optB88-vdW run on ZrS2 in P21/m, (100) surface, 19.2 Å film finished: ionization potential = 6.27 eV; vs lab value: ZrS2 (P-3m1): ionisation energy = 6.9 eV (single crystal, (001) face, photoemission threshold)
MACE-MPA-0 (machine-learned potential) run on ordered In0.5Al0.5Se in C2/c finished: lowest optical-branch frequency at the BZ center (negative for an imaginary mode) = 31.43 1/cm
HSE run on Ti2Pt2In in P4/mbm finished: D(E) averaged from about 0.2 eV below to about 0.2 eV above EF = 0.364 states/eV per atom
LDA run on Ag2BrCl3 in Pm, sheet, 2 layers finished: cleaving energy = 0.21 J/m2
rMS-RPBEl run on VTaC2 in P3, C_i^0 defect, 36-atom supercell finished: D(E) averaged from about 0.4 eV below to about 0.4 eV above EF = 0.435 states/eV per atom
PET-OMAD-S (machine-learned potential) run on Ge2Si9C in Cm, Ge_Si^0 defect (site 1 of 5), 48-atom cell, μi = μi(pure element) finished: formation energy = 0.23 eV
r²SCAN run on Co2Ag(10-11) surface in P-3m1, slab thickness = 6.7 Å finished: work function = 4.59 eV
HSE12s run on Na6OTe2(10-10) surface in P-3m1, slab thickness = 11.8 Å finished: calculated energy gap = 2.00 eV
HSE run on Cd3Zn3S4Se2 in Cm finished: average volume per atom = 23.6 Å³/atom
SOGGA11 run on Pt3Al in I4/mcm finished: D(E) averaged from about 0.4 eV below to about 0.4 eV above EF = 0.501 states/eV per atom
LDA run on rock-salt SnAs in Fm-3m, (110) surface, 4.0 Å film finished: D(E) averaged from about 0.2 eV below to about 0.2 eV above EF = 0.832 states/eV per atom
HSE run on ErCu2Si2(100) surface in I4/mmm, slab thickness = 5.9 Å finished: spin polarization around the Fermi energy = 9.36 %, largest local magnetic moment (spin contribution) = 3.033 μ_B
HSE06+D3(BJ) run on TaSn3S8 in C2/m finished: D(E) averaged from about 0.4 eV below to about 0.4 eV above EF = 0.114 states/eV per atom
HSE12 run on AuAsTe(001) surface in C2/m, slab thickness = 6.6 Å finished: calculated minimum direct band gap = 1.760 eV
r²SCAN run on In2AlPSb2 in I-4m2, Ge substituting for Al, 1 in 5 finished: a-axis length = 4.395 Å, unit-cell edge length c = 18.76 Å, average distance from the dopant site to its 4 nearest neighbors = 2.701 Å, ΔV/V (per-atom volumes) = 0.992 %
optB88-vdW run on La2AgZn4Ge3 in P-4m2, V_Zn^0 defect (site 3 of 3), 30-atom supercell finished: D(E) averaged from about 0.4 eV below to about 0.4 eV above EF = 0.380 states/eV per atom
r²SCAN run on HfTiSnS6 in Cm, sheet, 3 layers (remark: doubtful) finished: CBM depth below vacuum = 5.84 eV
GGA-PBEsol run on CaAg2Ga(11-20) surface in R-3m, slab thickness = 11.3 Å finished: D(E) averaged from about 0.2 eV below to about 0.2 eV above EF = 0.579 states/eV per atom
HISS run on Ge4Si11C in Cm finished: D(E) averaged from about 0.4 eV below to about 0.4 eV above EF = 0.012 states/eV per atom
SevenNet-0 (machine-learned potential) run on Hf2CSn(11-20) surface in R3m, slab thickness = 4.9 Å finished: γ_surf = 1.77 J/m2
r2SCAN+D3(BJ)+SOC run on Mg3Y2Cu in R-3m, V_Cu^0 defect, 24-atom supercell finished: D(E) averaged from about 0.4 eV below to about 0.4 eV above EF = 0.827 states/eV per atom
HSEsol run on Y2GaSnGe in Cm finished: average volume per atom = 22.8 Å³/atom
r²SCAN run on Ge2SeTe in Cm, As substituting for Te (site 2 of 2), 25% As (remark: doubtful: the cells may differ in a second way, such as a distortion that only some of them made, so their differences needn't come from the stated change) finished: a-axis length = 6.896 Å, unit cell dimension b = 3.958 Å, unit-cell edge length c = 14.66 Å, average distance from the dopant site to its 6 nearest neighbors = 2.807 Å, ΔV/V (per-atom volumes) = -4.326 %
r2SCAN+rVV10 run on FeZrBr6 in C2/m, S substituting for Br (site 2 of 2), 1 in 24 (remark: doubtful: the run may have ended in a false, metastable or unconverged electronic or spin state) finished: largest local magnetic moment (spin contribution) = 3.608 μ_B